Compound & Space group & Method & Atomic volume [Å³ per atom] & lab value \\
\hline
tetragonal K$_2$ZnF$_4$ & I4/mmm & r2SCAN0 & 15.0 & volume 15.42 Å³/atom (diffraction) \\
scheelite LuVO$_4$ & - & r2SCAN+rVV10 & 11.2 & LuVO4 (I41/amd): volume 12.80 Å³/atom (298 K, diffraction) \\
Mg2CdSb2 & Cm & r2SCAN+rVV10 & 29.0 & - \\
YFe8Ni4 & I4/mmm & DFT (r2SCAN) & 12.8 & - \\
Si2B2O7 & C2 & DFT (PBE) & 12.1 & - \\
monoclinic Bi$_2$MnGaO$_6$ & Cm & r2SCAN+U+rVV10 & 12.8 & - \\
SmHoIn2O6 & Amm2 & rev-vdW-DF2 & 12.7 & - \\
rhombohedral LaLuSe$_2$ & R-3m & DFT (r2SCAN) & 25.1 & - \\